DFT results

Ag5SbS4 in #9 | HSEsol | volume: 20.5 Å³ per atom; vs expt.: Ag5SbS4 (Cmc21): volume = 21.06 Å³/atom (diffraction)
GaPdSr2 in #160 | r2SCAN+rVV10 | volume: 33.3 Å³ per atom
cubic potassium hexachlorotellurate(IV) | r2SCAN+rVV10 | volume: 28.1 Å³ per atom; vs expt.: volume = 28.96 Å³/atom (diffraction)
GeSb4Se7 in P-3m1 | vdW-DF-cx | volume: 25.7 Å³ per atom
Al2Ba2Br in #194 | r2SCAN+rVV10 | volume: 33.9 Å³ per atom
Cu2AlS3 in Cc | r²SCAN | volume: 18.1 Å³ per atom
Sc3Cu4Si4 in Immm | r2SCAN+rVV10 | volume: 14.8 Å³ per atom
Ta3WTe2S6 in Imm2 | rev-vdW-DF2 | volume: 21.0 Å³ per atom
HgSiSb2 in #122 | r2SCAN+rVV10 | volume: 29.9 Å³ per atom
Ca3SiN3 in #148 | r²SCAN | volume: 15.3 Å³ per atom
CuPbAsO4 in #2 | r2SCAN+U | volume: 15.4 Å³ per atom
MnPt8 in I4/mmm | r²SCAN | volume: 15.1 Å³ per atom
Hg2ZnS3 in Imm2 | r²SCAN | volume: 23.6 Å³ per atom
HfTeO5 in #15 | HSE06 | volume: 12.4 Å³ per atom
CrAlCl6 in #5 | r2SCAN+U+rVV10 | volume: 22.2 Å³ per atom
Nb-1212 (NbCu2GdSr2O8) in #140 | r2SCAN+U | volume: 12.4 Å³ per atom
Y3Ru2Cu in P4/mmm | r²SCAN | volume: 20.0 Å³ per atom
In2Ag3Ba2 in #63 | r²SCAN | volume: 28.9 Å³ per atom
MnMg3O4 in #166 | r2SCAN+U | volume: 9.7 Å³ per atom
Ag3Pd4 in #71 | revTPSS | volume: 15.4 Å³ per atom
V7Ge in Pm-3 | r2SCAN+rVV10 | volume: 13.2 Å³ per atom
Al5CuPdBa in #99 | r²SCAN | volume: 19.9 Å³ per atom
ZnBa3O4 in #167 | r²SCAN | volume: 18.6 Å³ per atom
SrCa3Ni in P-1 | r²SCAN | volume: 36.3 Å³ per atom
Tm6Cu16Al7 in Fm-3m | r²SCAN | volume: 15.4 Å³ per atom
Al2Ca3Sb4 in #58 | r²SCAN | volume: 29.4 Å³ per atom
ZrSnSe4 in Imm2 | rev-vdW-DF2 | volume: 26.2 Å³ per atom
silicon monoselenide in #36 | r²SCAN | volume: 25.6 Å³ per atom
MnGe2Se4 in #166 | r²SCAN | volume: 22.5 Å³ per atom
AuRbTe in #194 | r2SCAN+rVV10 | volume: 32.9 Å³ per atom; vs expt.: volume = 32.81 Å³/atom (diffraction)
Ir2TaMg in #139 | r²SCAN | volume: 15.4 Å³ per atom
Pb3S2Cl2 in #12 | optB86b-vdW | volume: 31.7 Å³ per atom